- TiAl in P-6m2, (11-20) surface, 7.2 Å film: r²SCAN theoretical electronic band gap 0.00 eV [measured: bulk TiAl (P4/mmm): band gap 0 eV (metallic, no gap)]
- cubic scandium(III) nitride: PBEsol average volume per atom 11.2 Å3/atom [measured: volume 11.46 Å³/atom (diffraction)]
- Ge₂Si in Pmn2₁, (100)-oriented surface, film thickness: 3.9 Å, termination: H: LDA electron affinity χ 3.04 eV
- PtSnS₄ in P2/m, nanosheet, layer count 1: LDA formation enthalpy -0.50 eV atom⁻¹
- AlCuNi in P3m1, (112̄0)-oriented surface, 5.3 Å slab: PBEsol density of states N(E) averaged over approximately EF ± 0.2 eV 0.593 states/eV per atom
- Th2Ag in I4/mcm, (101) surface, 4.5 Å film: r²SCAN surface formation energy 1.23 J/m^2
- Ti₅CN₄ in R3̄m, neutral N on the C site (NC), vs. pure elements, 40 atoms/cell: PBEsol energy of formation -2.05 eV
- H-LaBO3 in P21/m, (010) surface, 10.3 Å film: PBE valence band maximum below the vacuum level 6.39 eV
- Cd₃SSe₂ in P3̄m1, Ga-for-Cd substitution (GaCd) (next to 6 Se), 1 out of 12: PBE density of states N(E) averaged over approximately EF ± 0.4 eV 0.101 states/eV per atom
- Hg₃Cd₃Se₂Te₄ in P3m1, Ag-for-Cd substitution (AgCd) (next to 3 Se and 1 Te), 1 out of 9: PBEsol theoretical HOMO-LUMO gap 0.000 eV
- Al₂CuCo in Pmn2₁, (100)-oriented surface, 8.3 Å slab: PBE vacuum work function 4.57 eV
- CaCl2, (001) film, about 10 Å thick, with Sr for the outermost Ca: HSE06@PBE valence band maximum below the vacuum level 7.24 eV